When a nanosheet of Cd2FeO6 is calculated with HSE06, the calculated energy gap is 0.00 eV.

We ran PBEsol on Cr2SeTe [Pmn21] (+2.4% uniaxial strain along [100]) and found that its unit cell dimension a is 3.856 Å, its unit-cell edge length b is 6.193 Å, its c is 6.486 Å, its crystal density is 6.658 g/cc, its mean nearest-neighbor separation is 2.629 Å and its shortest Se–X distance (X in the first shell) is 2.587 Å.

When Al2PAs [P3m1] (+1% biaxial strain in the (0001) plane) is calculated with GW (G₀W₀@PBE), the calculated minimum direct energy gap is 2.411 eV.

We ran PBE on Ti2WCr2B5 [R-3m] and found that its unit cell dimension a is 3.084 Å and its c is 37.68 Å.

We ran GLLB-SC on BaPbO3 [Imma] (+1% uniaxial strain along [100]) and found that its calculated energy gap is 0.45 eV.

We ran PBEsol on a sheet of In2AlGaSe2Te2 and found that its electron band mass is 0.18 mₑ.

We ran PBEsol on ordered CdSe0.5S0.5 [P-4m2] (-0.75% biaxial strain in the (001) plane) (remark: without LO-TO splitting) and found that its highest Γ-point phonon frequency is 253 cm^-1.

We ran PET-OMat-S (machine-learned potential) on ordered In0.5Ga0.25Al0.25P0.5As0.5 [P1] and found that its energy relative to the Pm ordering with 62% unlike pairs is 1.251 meV/atom.

When NaZn2Al2 [I4/mmm] (+1.2% shear strain between [001] and [110]) is calculated with LDA, the mean nearest-neighbor separation is 2.662 Å, the shortest Na–X distance (X in the first shell) is 3.037 Å and the longest center-to-vertex distance in the Na coordination polyhedron is 3.064 Å.

Experiment gives InTe (P63/mmc) a band gap of 2.1 eV (film, 1 layer, scanning tunnelling spectroscopy). We ran PBE0 on InTe [P63/mmc] (+1.5% uniaxial strain along [11-20], other dimensions held) and found that its calculated energy gap is 1.33 eV.

When Ag2CoAl [Fm-3m] is calculated with LDA (remark: doubtful), the heat of formation is 0.12 eV/atom.

When PbGeSe2 [P4mm] is calculated with r²SCAN+rVV10, the calculated minimum direct energy gap is 0.847 eV.

We ran PET-OMat-S+D3(BJ) (machine-learned potential) on MgZrN2 [R-3m] and found that its B0 is 186 GPa.

We ran PBE on ordered SnS1.25Se0.75 [Cm] and found that its heat of formation is -0.31 eV/atom.

We ran r2SCAN on NiAs (nickel monoarsenide) [F-43m] (remark: doubtful) and found that its ⟨vF⟩ is 6.847 10⁵ m/s.

We ran r2SCAN on ordered Hf0.5Ti0.5NbSi2 [Pm] and found that its average volume per atom is 15.5 Å³ per atom.

We ran HSE06 on Y2OTe2 [P-6m2] and found that its calculated minimum direct energy gap is 1.639 eV.

When Ga2Al4As3Sb3 [Cm] is calculated with PBE+D3(BJ), the electron band mass is 0.08 mₑ.

When LiZnSb (lithium zinc antimonide) [P4/nmm] is calculated with rev-vdW-DF2 (remark: doubtful), the DOS within ~0.2 eV of EF is 0.082 states/eV per atom.

We ran r2SCAN on GeSc2SeTe3 [Imm2] (+1.6% uniaxial strain along [010], other dimensions held) and found that its mean nearest-neighbor separation is 2.798 Å.

When GaSbP2 [P-4m2] is calculated with LDA, the average volume per atom is 23.8 Å³ per atom.

When ordered PbGe0.5Si0.5O4 [Cmm2] is calculated with MACE-MPA-0 (machine-learned potential), the B0 is 156 GPa.

When Ni3Cu4Al5 [Cmm2] is calculated with PBEsol, the crystal density is 6.053 g/cc, the mean nearest-neighbor separation is 2.383 Å, the unit cell dimension a is 4.605 Å, the unit-cell edge length b is 8.513 Å, the c is 7.910 Å and the mean first-shell distance at the Ni site is 2.337 Å.

When ordered CuIn0.5Al0.5O2 [P-3m1] (+3.6% uniaxial strain along [1-100], other dimensions held) is calculated with PBE, the E_strained − E_unstrained is 8.278 meV/atom and the uniaxial stress (tension positive) is 5.762 GPa.